With MACE-MPA-0 (machine-learned potential), we obtain for lutetium orthotantalate (LuTaO4) (I-4m2) an atomic volume of 14.5 Å³ per atom. As measured, LuTaO4 (P2/c) has a volume of 11.92 Å³/atom (diffraction).
Calculations on La2ReO5 (I4/m) (-1% axial strain in the [110] direction) with PBEsol yield a c-axis lattice parameter of 5.980 angstrom, a D_calc of 7.690 g/cc, a mean nearest-neighbor separation of 2.101 angstrom, a distance from oxygen to the closest atom in its first coordination shell of 1.927 angstrom, a maximum first-shell bond length around oxygen of 2.395 angstrom and an average transverse strain of 0.342 %.
With optB88-vdW, we obtain for 12R-plumbous iodide an atomic volume of 43.0 Å³ per atom. Experimentally, it has a volume of 41.84 Å³/atom (diffraction).
Calculations on InGaO3 (R3c) (+1.5% (0001) biaxial strain) with PBEsol yield a min. optical phonon freq. at Γ (imag. as negative) of 130.8 cm^-1, an average ε_∞ of 4.937 and a long-wavelength refractive index n_∞ averaged over polarisation directions of 2.222.
Calculations on Ta2N (P-3m1) with LDA yield a DOS near E_F (about ±0.2 eV) of 0.354 states/eV per atom and a mean magnitude of the group velocity on the Fermi surface of 6.948 10⁵ m/s.
Calculations on a sheet of bismuth thiobromide (BiSBr) with PBE (remark: without LO-TO splitting) yield a highest-frequency Γ mode without LO–TO splitting of 237 cm^-1.
Calculations on SbBN2 (P-6m2) with rVV10 yield a D_calc of 5.099 g/cc, a mean nearest-neighbor separation of 2.000 angstrom, an a of 3.464 angstrom, a c-axis lattice parameter of 5.031 angstrom and an average of the 3 shortest interatomic distances from the Sb site of 2.000 angstrom.
Calculations on CaFeOS (Cmc2_1) with revTPSS yield an atomic volume of 16.9 Å³ per atom. Measurements on CaFeOS (P63mc) find a volume of 17.29 Å³/atom (293 K, diffraction).
Calculations on Bi2TeI (R-3m) (-2.4% (0001) biaxial strain) with PBE+D3(BJ) yield an atomic volume of 35.9 Å³ per atom.
Calculations on K2CaV4O12 (P4/mmm) with PBE+U yield an a of 7.840 angstrom and a c-axis lattice parameter of 5.512 angstrom.
With PBEsol, we obtain for BaMnPAs (I4/mmm) (-0.8% (110) biaxial strain) (remark: doubtful) a DOS near E_F (about ±0.2 eV) of 0.440 states/eV per atom and an elastic strain energy of 1.469 meV atom⁻¹.
With PBE, we obtain for zinc orthosilicate (Zn2SiO4) (I-42d) (+0.75% (001) biaxial strain) an atomic volume of 11.9 Å³ per atom. Experimentally, unstrained Zn2SiO4 (R-3) has a volume of 12.52 Å³/atom (diffraction).